According to DFT-r2SCAN, CaPt3Ga2 in P6/mmm has an average volume per atom of 17.8 Å³/atom.

At the DFT-r2SCAN level, Hg₃Te₂Se in No. 6 shows an average volume per atom of 33.6 Å³/atom.

According to DFT-PBEsol, Ba₄AgAs in No. 10 has an average volume per atom of 49.3 Å³/atom.

At the rev-vdW-DF2 level, SnO in No. 31 shows an average volume per atom of 19.1 Å³/atom. In the lab, SnO (P4/nmm) shows a volume of 17.48 Å³/atom (diffraction).

At the DFT-PBEsol level, L21 VNi₂Ga shows an average volume per atom of 11.7 Å³/atom. Experimentally, VNi2Ga (Fm-3m) has a volume of 12.23 Å³/atom (diffraction).

According to DFT-HSE06, Au₈Ag₂InGa in No. 12 has an average volume per atom of 17.7 Å³/atom.

According to DFT-PBEsol, RuSbAs in P21/c has an average volume per atom of 18.7 Å³/atom.

At the EAM (force field) level, MgZrCo in Cmcm (remark: doubtful: it relaxed to a cell whose proportions differ from the given one's by over 8%) shows an average volume per atom of 17.9 Å³/atom.